LDA run on W₄Ag in I4/mmm, No. 139, (110) facet, 6.8 Å slab finished: density of states within about 0.2 eV of the Fermi level = 0.959 states/eV per atom
GLLB-SC run on Zr₃GeSi₂N₈ in Pm, No. 6 finished: computed band gap = 3.34 eV
optB88-vdW run on Cu₂InAlSe₄ in I4̄, No. 82, neutral aluminum self-interstitial, relative to the pure elements, supercell of 32 atoms (remark: doubtful: it includes the strain energy of another functional's geometry) finished: formation energy = 2.61 eV
PW91 run on NbMoAl₆ in P4/mmm, No. 123, substitutional tin impurity at the aluminum site (next to 8 Al and 4 Mo), sublattice concentration 1/24 finished: density of states within about 0.4 eV of the Fermi level = 0.383 states/eV per atom
PBE0@PBE run on WMoTe₄ in Cm, No. 8, ultrathin sheet, 1L finished: electron affinity = 2.93 eV
LDA run on InAlNSb in P3m1, No. 156 (remark: doubtful) finished: mean Fermi velocity = 3.939 10⁵ m/s
PBE run on CuPt-ordered InAlP2 in R3m, (11-20) surface, 6.1 Å film finished: computed band gap = 0.67 eV; vs observed: In0.5Al0.5P (zincblende random alloy, F-43m): smallest direct gap 2.6 eV (film, low-temperature optical absorption)
HSE03 run on ilmenite NiTiO₃ in R3̄, No. 148, (0001) facet, 9.2 Å slab finished: largest spin moment on one atom = 1.699 μB
LDA run on WMo2Si6 in Immm, (001) surface, 19.2 Å film finished: density of states within about 0.2 eV of the Fermi level = 0.329 states/eV per atom
PBEsol run on Ge6S3Se2Te in P3m1, neutral Se vacancy (site 1 of 2), 36-atom cell finished: mean outward shift of the defect site's first shell of neighbours = -0.142 Å, largest shift of a host atom = 0.279 Å
revTPSS run on Li₄ZrTiSi₂O₁₀ in P4mm, No. 99 (remark: doubtful: it includes the strain energy of another functional's geometry) finished: formation energy = -2.77 eV per atom
PBE run on Ba₃ZnP₂S in P4/mmm, No. 123, (110) facet, 16.5 Å slab finished: mean distance to the nearest neighbour = 2.730 Å, distance between the film's outermost nuclei = 13.29 Å, shortest distance between two atoms = 2.214 Å
optB88-vdW run on HfZr₃Au₆In₆ in I4̄2m, No. 121 finished: density of states within about 0.4 eV of the Fermi level = 0.660 states/eV per atom
RPBE run on LiB₂C₄ in Amm2, No. 38, (010) facet, 11.8 Å slab finished: density of states within about 0.2 eV of the Fermi level = 0.431 states/eV per atom
MACE-MPA-0 (machine-learned potential) run on Ti₃HfCN₃ in R3m, No. 160, substitutional molybdenum impurity at the titanium site (site 1 of 3), biaxial ε∥ = +4.5% on (0001), doping level 1/12 finished: substitution energy = 2.81 eV
PBE0@PBE run on BCT-ZnO, (100) facet, 8.3 Å slab finished: computed band gap = 3.69 eV; vs observed: bulk ZnO (P63mc): band gap 3.2 eV (bulk)
AM05 run on Zr3CN in R3c finished: density of states within about 0.4 eV of the Fermi level = 0.610 states/eV per atom
PBEsol run on MnP-type ZrTe in Pnma, (010) surface, 3.7 Å film finished: surface energy = 0.90 J/m²
PET-OMat-S (machine-learned potential) run on YSc₂AlN₄ in Cmmm, No. 65 finished: bulk modulus = 186 GPa
PBEsol run on Ba₂H₃NO₆ in P6̄2m, No. 189, neutral barium vacancy, simulation box of 24 atoms finished: mean outward shift of the defect site's first shell of neighbours = -0.178 Å, largest shift of a host atom = 0.481 Å
HSEsol run on NaCuO₂ in C2/m, No. 12 finished: computed band gap = 2.38 eV
r2SCAN+rVV10 run on LaMnAs in P4/nmm, No. 129, (100) facet, 4.0 Å slab finished: largest spin moment on one atom = 1.394 μB
PBE+D3 run on In₄GaP₃As₂ in R3m, No. 160, (112̄0) facet, 6.2 Å slab (remark: doubtful: it includes the strain energy of another functional's geometry) finished: surface energy = 0.70 J/m²
PET-OMat-S (machine-learned potential) run on B2 LiPd, (110) facet, 10.4 Å slab finished: surface energy = 1.01 J/m²
r2SCAN run on W₂MoGe₂Si₄ in Fmm2, No. 42, neutral germanium-on-silicon antisite (next to 1 Ge, 3 Mo, 4 Si and 2 W), simulation box of 27 atoms finished: mean outward shift of the defect site's first shell of neighbours = 0.023 Å, largest shift of a host atom = 0.031 Å
PBEsol+D3(BJ) run on Sb₂Te₃ in R3̄m, No. 166, ultrathin sheet, 3L finished: ionization energy = 4.64 eV
HSE06 run on MoSTe in P6₃mc, No. 186, ultrathin sheet, 5L (remark: doubtful) finished: work function = 3.24 eV
PBE run on ZrOTe in P213 finished: shear modulus (Hill average) = 37.38 GPa, Young's modulus (Hill average) = 100.7 GPa, elastic constant C11 = 144.6 GPa, elastic constant C12 = 92.10 GPa, elastic constant C44 = 47.35 GPa, Poisson's ratio (Hill average) = 0.347
PET-OMat-S (machine-learned potential) run on MnNiTi₂O₆ in R3, No. 146 (remark: not the ground state) finished: volume = 10.8 Å³ per atom
r2SCAN run on Ta₅V in P2/m, No. 10 finished: density of states within about 0.4 eV of the Fermi level = 1.301 states/eV per atom
PET-MAD-S 1.6 (machine-learned potential) run on CaGaN in P4/nmm, (100) surface, 8.8 Å film finished: surface energy = 1.18 J/m²
PBE run on Al3PAs2 in Imm2 (remark: without LO-TO splitting) finished: highest zone-center phonon = 408 cm⁻¹